{"formula": "(0001)-oriented intermetallic ZrZn3 surface", "sg": "No. 194", "case": "t_film = 6.5 Å", "xc": "PBEsol", "surface energy [J/m2]": 1.7}
{"formula": "lithium vanadium nitride (LiVN2)", "sg": "No. 122", "case": "point defect Vac_Li×, 40-atom supercell, referenced to the pure elements", "xc": "r²SCAN", "formation energy [eV]": 4.4}
{"formula": "lithium barium indium chloride (LiBaInCl6)", "sg": "No. 149", "case": "(11-20) face, t_film = 6.6 Å", "xc": "r²SCAN", "CBM depth below vacuum [eV]": 3.9}
{"formula": "intermetallic SrAu2Al2", "sg": "No. 129", "xc": "r2SCAN+SOC", "density of electronic states g(E) within roughly 0.4 eV on either side of the Fermi level [states/eV per atom]": 0.443}
{"formula": "rock-salt SnTe", "sg": "Fm-3m", "case": "Tl substituting for Sn, 1 in 16", "xc": "PBEsol", "remark": "doubtful", "substitutional energy [eV]": 0.2}
{"formula": "Ba2LaAg6", "sg": "P6/mmm", "case": "(10-10) surface, 14.4 Å film", "xc": "HSE06", "WF [eV]": 2.8}
{"formula": "Ca7Mg2SN5", "sg": "No. 1", "case": "intermediate defect pair", "xc": "MS1", "remark": "doubtful: it includes the strain energy of another functional's geometry", "defect–defect interaction energy (negative if attractive) [eV]": 0.585}
{"formula": "Sc2ZnGa", "sg": "Fm-3m", "case": "(110) surface, 7.0 Å film", "xc": "HISS", "remark": "doubtful: it includes the strain energy of another functional's geometry", "surface energy [J/m2]": 1.4}
{"formula": "MgHg3SeTe3", "sg": "Pmm2", "xc": "r²SCAN", "G_Hill [GPa]": 14.04, "Young's modulus (Voigt–Reuss–Hill average) [GPa]": 37.83, "maximum zone-centre vibrational frequency of the computational cell [cm-1]": 265.2, "Poisson's ratio (Voigt–Reuss–Hill average)": 0.347, "longitudinal acoustic velocity (polycrystalline average) [km s⁻¹]": 2.969, "speed of sound (shear waves, polycrystal) [km s⁻¹]": 1.438}
{"formula": "Pt3Al2", "sg": "P63/mmc", "case": "(0001) surface, 19.4 Å film", "xc": "PET-OMat-S (machine-learned potential)", "surface energy [J/m2]": 0.8}
{"formula": "Ca3SiO", "sg": "No. 74", "case": "point defect S_Si, 1 of 6 replaced", "xc": "r²SCAN", "calculated largest energy gap near the Fermi level [eV]": 0.535, "calculated gap between the highest occupied and lowest unoccupied levels [eV]": 0.000, "experimental value": "undoped Ca3SiO (Imma): band gap 0.87 eV (powder, diffuse reflectance)"}
{"formula": "molybdenum boride (Mo3B2)", "sg": "No. 127", "case": "point defect Ga_Mo (6-fold site), 1 of 18 replaced", "xc": "HSE06", "substitutional energy [eV]": 2.2}
{"formula": "strontium lanthanum copper antimonide (SrLaCu2Sb2)", "sg": "No. 164", "case": "(11-20) face, t_film = 8.8 Å", "xc": "SG4", "density of electronic states g(E) within roughly 0.2 eV on either side of the Fermi level [states/eV per atom]": 0.369}
{"formula": "cesium calcium iodide", "sg": "No. 167", "xc": "PBEsol", "formation energy [eV/atom]": -1.8}
{"formula": "(100)-oriented intermetallic SrMgPd2Ga surface", "sg": "No. 119", "case": "t_film = 6.3 Å", "xc": "HISS+SOC", "density of electronic states g(E) within roughly 0.2 eV on either side of the Fermi level [states/eV per atom]": 0.451}
{"formula": "InAlPSb", "sg": "P3m1", "case": "neutral Al interstitial, 36-atom cell, from the pure elements", "xc": "vdW-DF3-opt1", "remark": "doubtful: it includes the strain energy of another functional's geometry", "formation energy [eV]": 1.5}
{"formula": "Tl6AsPO8", "sg": "No. 143", "xc": "MACE-MPA-0 (machine-learned potential)", "speed of sound (shear waves, polycrystal) [km s⁻¹]": 0.907, "ΘD (elastic) [K]": 104.5}
{"formula": "intermetallic Co3CuAu5In6", "sg": "No. 8", "case": "long dopant–dopant distance", "xc": "MACE-MPA-0 (machine-learned potential)", "defect–defect interaction energy (negative if attractive) [eV]": 0.023}
{"formula": "InHBr", "sg": "C2/m", "case": "neutral In interstitial, 36-atom cell", "xc": "r²SCAN", "calculated largest energy gap near the Fermi level [eV]": 1.712, "calculated gap between the highest occupied and lowest unoccupied levels [eV]": 0.000}
{"formula": "Hg4TeSO8", "sg": "No. 3", "case": "2D sheet, number of layers: 1", "xc": "r2SCAN+D3(BJ)", "formation energy [eV/atom]": -0.7}
{"formula": "intermetallic Ta2NiAl3", "sg": "No. 194", "xc": "PET-OMat-S (machine-learned potential)", "average volume per atom [Å3/atom]": 15}
{"formula": "Y3Ru2Zn", "sg": "P4/mmm", "case": "(110) surface, 9.6 Å film", "xc": "r2SCAN+SOC", "remark": "doubtful: it includes the strain energy of another functional's geometry", "surface energy [J/m2]": 1.5}
{"formula": "In4Ga2SbP5", "sg": "No. 5", "xc": "HISS+SOC", "harmonic average of the effective mass of holes over crystal directions [mₑ]": 0.190}
{"formula": "cesium selenide", "case": "(010)-oriented film, ~10 Å thick, outermost Cs replaced by Rb", "xc": "HSE06", "CBM depth below vacuum [eV]": 1.0}
{"formula": "Cd6SSe2Te3", "sg": "No. 8", "case": "point defect Mg_Cd (site 5 of 6), 1 of 18 replaced", "xc": "HSE06", "remark": "doubtful: it includes the strain energy of another functional's geometry", "substitutional energy [eV]": -1.3}
{"formula": "(10-11)-oriented aluminum diboride surface", "sg": "No. 191", "case": "t_film = 14.2 Å", "xc": "SevenNet-l3i5 (machine-learned potential)", "surface energy [J/m2]": 1.3}
{"formula": "titanium germanide (Ti2Ge)", "sg": "No. 189", "case": "(10-10) face, t_film = 17.9 Å", "xc": "HSE06", "WF [eV]": 3.9}
{"formula": "RbSe", "sg": "P-62m", "xc": "HSE06", "cell length a [Å]": 9.349, "c-axis length [Å]": 6.330, "ρ [g/cc]": 3.419, "mean NN distance [Å]": 2.938, "average Se nearest-neighbor distance [Å]": 2.401}
{"formula": "(010)-oriented Ge2SeTe surface", "sg": "No. 8", "case": "t_film = 8.1 Å", "xc": "HSE06", "CBM depth below vacuum [eV]": 4.0}
{"formula": "magnesium nickel oxide (Mg5NiO6)", "sg": "No. 12", "case": "point defect V_O× (site 2 of 2), 36-atom supercell, referenced to the pure elements", "xc": "PBEsol", "formation energy [eV]": 5.8}
{"formula": "rock-salt PbSe", "sg": "Fm-3m", "xc": "HSE06", "average volume per atom [Å3/atom]": 29, "experimental value": "volume 28.71 Å³/atom (diffraction)"}
{"formula": "hafnium titanium molybdenum nitride (HfTiMo2N4)", "sg": "No. 12", "case": "(010) face, t_film = 4.3 Å", "xc": "r2SCAN+rVV10", "WF [eV]": 3.5}